Na₂SnTeO₆ [R-3] by DFT-r2SCAN => computed band gap 1.90 eV
niobium tungsten vanadium carbide (NbWVC₃) [Amm2] by HISS => computed band gap 0.00 eV
intermetallic IrSn₂ [P4₂/mnm] by DFT-HSE06 => computed band gap 0.00 eV [measured: IrSn2 (Fm-3m): band gap 0 eV (a metal, no gap)]
Cs₂Cd₂BrCl₅ [Cm] by DFT-HSE06 => computed band gap 4.33 eV
intermetallic Al₂RuGa₃ [R-3m], on the lattice of Mg2RuGa3 by HSE12 => computed band gap 0.00 eV
intermetallic MgMoAu₂ [P4/mmm], on the lattice of MgMoIr2 by DFT-HSE06 => computed band gap 0.00 eV
scandium zirconium tantalum oxide (ScZrTaO₆) [P4₂nm], -1.2% biaxial strain in the (001) plane by B1WC => computed band gap 4.80 eV
lead tin telluride (Pb₄SnTe₅) [R-3m], -3% biaxial strain in the (0001) plane, other dimensions held by DFT-HSE06 => computed band gap 0.56 eV [measured: Pb0.8Sn0.2Te (alloy, Fm-3m): band gap 0.21 eV (300 K, p-type, electrolyte contact, near-surface region, capacitance-voltage extrapolation)]
thallium gallium telluride (TlGaTe₂) [P3m1] by revTPSS => computed band gap 0.00 eV [measured: TlGaTe2 (I4/mcm): band gap 0.84 eV (thermal gap from electrical transport)]
post-perovskite magnesium metagermanate [Cmcm], +0.5% biaxial strain in the (100) plane by HSE12 => computed band gap 5.21 eV [measured: unstrained MgGeO3 (Pbca): optical gap 5.68 eV (polycrystal, 295 K, diffuse reflectance)]
intermetallic PtAu₄ [I4/m] by vdW-DF => computed band gap 0.00 eV
HfTa₃CN₃ [Pm-3m] by DFT-HSE06 => computed band gap 0.00 eV
potassium rhodium selenide (KRhSe₂) [R3m], +3% biaxial strain in the (0001) plane, other dimensions held by DFT-PBEsol => computed band gap 0.63 eV
Y₂TeSeH₂ [P-6m2] by MS2 => computed band gap 1.99 eV
potassium hexafluorotantalate (KTaF₆) [Fm-3m], on the lattice of RbTaF6 by B3PW91 => computed band gap 8.82 eV
Pb₂Hg₂Se₃Te [P3m1] by DFT-HSE06 => computed band gap 0.64 eV